compound  space group  theory  volume per atom [Å³ per atom]  lab value
RbPuO3  I4/mcm, no. 140  r2SCAN meta-GGA  16.3  -
HfW4C5  P63/mmc, no. 194  r2SCAN meta-GGA  10.7  -
La3BeScS7  P63, no. 173  HSE06 hybrid DFT  23.0  -
Nd5Tl3  I4/mcm, no. 140  DFT (PBE)  31.4  -
AgAuF6  P42/mcm  r²SCAN+rVV10  13.0  -
Cs2AgBiF6  I4/m, no. 87  r²SCAN+rVV10  20.0  -
Cr2(CN2)3  C2/m  r2SCAN meta-GGA  11.1  -
Ti2AlN MAX phase  -  r2SCAN meta-GGA  13.1  -
EuGa2  P6/mmm  DFT (PBE)  24.0  volume = 24.63 Å³/atom (diffraction)
CrCl3  R-3  DFT (PBE)  26.8  CrCl3 (P3212): volume = 22.60 Å³/atom (diffraction)
OsO2  Pnma  r2SCAN meta-GGA  10.4  OsO2 (P42/mnm): volume = 10.75 Å³/atom (diffraction)
Pd2TeSe3  P1, no. 1  r²SCAN+rVV10  23.2  -
Mg2MnNCl3  P3m1, no. 156  r2SCAN meta-GGA  18.6  -
V2O5  C2, no. 5  r2SCAN meta-GGA  19.0  V2O5 (Pmmn): volume = 12.91 Å³/atom (diffraction)
KAlSiO4  R-3, no. 148  r2SCAN meta-GGA  15.9  KAlSiO4 (P63): volume = 14.35 Å³/atom (diffraction)
Sn8Si17O32S18  R-3m  r²SCAN+rVV10  17.7  -